r2SCAN+rVV10 run on Ga4Bi3As (P-43m) finished: total magnetic moment per atom = 0.0 Bohr magnetons per atom
r²SCAN run on RbGa3 (I-4m2) finished: D_calc = 4.95 g/cm³, E_hull (compound itself excluded from the hull) = -46 meV per atom, cohesive energy (E_coh) = 2.54 eV atom⁻¹
r²SCAN run on Mn5Co6Si (Immm) finished: maximum local magnetic moment = 3.08 Bohr magnetons, μ_0M_s = 1.81 T, Fermi-level spin polarization magnitude = 100 %, lowest energy among non-FM spin configurations, referenced to FM = 60 meV per magnetic atom
r2SCAN+rVV10 run on (20-21) BaIr2In3 surface (P6/mmm) finished: γ_surf = 1.0 J m-2
r²SCAN run on (0001) Ti2Ni3Zn surface (P-3m1) finished: γ_surf = 2.0 J m-2
the RPA on formation and cohesion (on r2SCAN's orbitals) run on rorisite (calcium fluorochloride) (P4/nmm) finished: E_f (RPA) = -3.49 eV atom⁻¹, RPA cohesive energy = 4.63 eV atom⁻¹
r²SCAN run on (111) HfMnFe4 surface (F-43m) finished: γ_surf = 2.3 J m-2
r2SCAN+rVV10 run on chalcopyrite AgAlS2 (I-42d) finished: volume per atom = 21 Å3/atom [observed: volume = 20.80 Å³/atom (diffraction)]
HSE06 run on bixbyite-type thulium(III) sulfide (remark: 4f levels left out) finished: computed minimum direct band gap = 3.19 eV
r2SCAN+rVV10 run on Bi3InSe6 (R3m) finished: G = 16 GPa, Young's modulus = 41 GPa
rev-vdW-DF2 run on SiICl2 (P-1) finished: ΔEf = -0.9 eV atom⁻¹
r²SCAN run on (01-15) Mg2Cr3TiS8 surface (R-3m) (remark: may be polar) finished: γ_surf = 0.8 J m-2
r2SCAN+U run on La3FeO6 (Cmc21) finished: G = 47 GPa, Young's modulus = 125 GPa
HSE06 run on cubic perovskite RbSrCl3 finished: computed minimum direct band gap = 6.22 eV
r²SCAN run on MnFeCo2 (Fm-3m), (331) surface finished: workfunction = 4.3 eV
r²SCAN run on FeAl (iron monoaluminide) (P4/mmm) finished: total magnetic moment per atom = 0.0 Bohr magnetons per atom
HSE06 run on NaTlO2 (R-3m) finished: computed VBM–CBM gap = 1.8 eV
r²SCAN run on (11-20) Fe6Al2B surface (P-62m) finished: γ_surf = 2.2 J m-2
r²SCAN run on (001) CaRh5As3 surface (Cmcm) finished: γ_surf = 1.2 J m-2
HSE06 run on HfZr2N4 (Pnma) finished: elastic modulus E at the HSE06 level = 272 GPa, G = 105.5 GPa, K_HSE06 = 216 GPa, isotropic aggregate Poisson's ratio = 0.290
r²SCAN run on (100) Nb5Te4 surface (I4/m) (remark: perhaps lowered by a distortion) finished: γ_surf = 0.4 J m-2
r2SCAN+U run on LiFeGeO4 (R3) finished: total magnetic moment per atom = 0.0 Bohr magnetons per atom
r2SCAN+rVV10 run on LiZn2InSe4 (I-42m) finished: computed VBM–CBM gap = 2.0 eV
r2SCAN+D4 run on LaAsP4 (P21/m) finished: computed minimum direct band gap = 1.05 eV
r2SCAN+rVV10 run on (010) Ba2InSbS5 surface (Pnma) finished: γ_surf = 0.4 J m-2
r2SCAN+rVV10 run on MnC4N4H20Te2 (P-1) finished: bulk modulus B = 14 GPa
r2SCAN with independent particles and HSE06's gap run on MgZn2Te3 (Cc), gap: HSE06, wavelength: 365, thickness: 500 finished: spread of the absorption onset energy E_onset between polarisations = 0.02 eV, linear absorption coefficient at a wavelength of 365 nm = 11.24 per μm, theoretical maximum solar cell efficiency for a film 500 nm thick = 11.8 %, high-frequency dielectric constant ε∞ in the independent-particle approximation = 6.55
r²SCAN run on ScHf4NbSi4 (P4/m) finished: volume per atom = 18 Å3/atom
HSE06 run on Ba3NiO4 (R-3c) finished: elastic modulus E at the HSE06 level = 89 GPa, HSE06 shear modulus G = 34 GPa, K_HSE06 = 76 GPa, specific acoustic impedance = 26.97 MRayl
r²SCAN run on TcNi (P4/mmm) finished: volume per atom = 12 Å3/atom
r²SCAN run on KIO2F2 (Pca21) finished: computed VBM–CBM gap = 4.8 eV
r²SCAN run on Cu2CoO4 (Fd-3m) finished: bulk modulus B = 193 GPa